{"formula": "Al₈Co₂MgCa", "sg": "Cmmm, no. 65", "xc": "MACE-MPA-0 (machine-learned potential)", "average volume per atom [Å3/atom]": 17.9}
{"formula": "AlGaInSb₃", "sg": "Imm2, no. 44", "case": "under +3% shear between [010] and [100]", "xc": "PET-OMat-S (machine-learned potential)", "energy relative to the unstrained structure [meV per atom]": 1.498, "shear stress [GPa]": 0.486}
{"formula": "NbTaO₅", "sg": "Pmc2₁, no. 26", "case": "-2.25% biaxial strain parallel to (001)", "xc": "r²SCAN", "average volume per atom [Å3/atom]": 16.5}
{"formula": "sodium ferrate(V)", "sg": "Pmn2₁, no. 31", "case": "+1.6% biaxial strain parallel to (001)", "xc": "MACE-MPA-0 (machine-learned potential)", "average volume per atom [Å3/atom]": 13.5}
{"formula": "Sr3O2Se", "sg": "P-3m1", "xc": "AM05", "computed minimum direct band gap [eV]": 1.956}
{"formula": "Ge₂SSe", "sg": "R3̄m, no. 166", "xc": "r2SCAN+rVV10", "remark": "without LO-TO splitting", "highest-frequency Γ mode without LO–TO splitting [cm-1]": 201}
{"formula": "VCo2Pb", "sg": "Fm-3m", "xc": "LDA", "DOS within ~0.2 eV of EF [states/eV per atom]": 1.025, "average Fermi velocity [10⁵ m/s]": 1.485, "spin polarization near EF [%]": 77.13, "largest atomic spin magnetic moment [Bohr magnetons]": 1.067}
{"formula": "Zr3VO8", "sg": "Pm-3m", "case": "at 2 GPa", "xc": "HSE06", "computed band gap [eV]": 0.00}
{"formula": "TiNi", "sg": "P4/mmm", "xc": "GGA-PBE", "average volume per atom [Å3/atom]": 13.7, "experimental value": "TiNi (P21/m): volume 13.73 Å³/atom (diffraction)"}
{"formula": "Hf2Zr2C3N", "sg": "R3m", "case": "+1% uniaxial strain along [0001]", "xc": "LDA", "DOS within ~0.2 eV of EF [states/eV per atom]": 0.165, "energy relative to the unstrained structure [meV per atom]": 1.704, "uniaxial stress σ (positive in tension) [GPa]": 4.440}
{"formula": "pentaniobium trisilicide", "sg": "I4/mcm, no. 140", "case": "fixed Nb₅Ge₃ cell", "xc": "LDA (VWN)", "DOS within ~0.4 eV of EF [states/eV per atom]": 0.456}
{"formula": "ZnCdS₂", "sg": "R3m, no. 160", "xc": "GGA-PBEsol", "lowest Γ-point phonon frequency excluding acoustic modes (imaginary reported as negative) [cm-1]": 55.24}
{"formula": "Si4Ge3C", "sg": "P-43m", "case": "-1.5% biaxial strain in the (001) plane", "xc": "r²SCAN", "average volume per atom [Å3/atom]": 17.7}
{"formula": "SnGe3Te4", "sg": "Cmmm", "xc": "r²SCAN", "remark": "doubtful: it includes the strain energy of another functional's geometry", "heat of formation [eV per atom]": -0.06}
{"formula": "SnGeO₄", "sg": "Cmmm, no. 65", "case": "pressure: 2.5 GPa", "xc": "rev-vdW-DF2", "average volume per atom [Å3/atom]": 11.1}
{"formula": "CdPbSSe", "sg": "R3m, no. 160", "xc": "SevenNet-l3i5 (machine-learned potential)", "average volume per atom [Å3/atom]": 25.3}
{"formula": "GeSi₃O₈", "sg": "Cmmm, no. 65", "xc": "HSE06@PBE", "computed band gap [eV]": 5.55}
{"formula": "Al₂Ga₃InN₆", "sg": "P4̄m2, no. 115", "case": "-2.25% biaxial strain in (110), no Poisson relaxation", "xc": "GGA-PBE", "remark": "without LO-TO splitting", "highest-frequency Γ mode without LO–TO splitting [cm-1]": 784}
{"formula": "cubic lead titanate", "sg": "Pm3̄m, no. 221", "xc": "revTPSS", "remark": "doubtful", "electron effective mass [m₀]": 0.67}
{"formula": "K2AuAs", "sg": "Cmcm", "xc": "GW (G₀W₀@PBEsol)", "computed minimum direct band gap [eV]": 1.564}
{"formula": "β-tin selenide", "case": "+1.5% biaxial strain in (010), no Poisson relaxation", "xc": "LAK", "remark": "doubtful", "electron effective mass [m₀]": 0.22}
{"formula": "tungsten mononitride", "sg": "P6₃mc, no. 186", "xc": "WC", "average volume per atom [Å3/atom]": 11.6, "experimental value": "WN (P-6m2): volume 10.23 Å³/atom (diffraction)"}
{"formula": "open-framework silicon (Si24)", "case": "-2.25% biaxial strain in (001), no Poisson relaxation", "xc": "GGA-PBE", "energy relative to the unstrained structure [meV per atom]": 15.22, "half-trace of the in-plane stress tensor (compression negative) [GPa]": -5.125}
{"formula": "NbHf₅N₆", "sg": "P3̄m1, no. 164", "case": "+0.5% biaxial strain parallel to (0001)", "xc": "r²SCAN", "computed band gap [eV]": 0.00}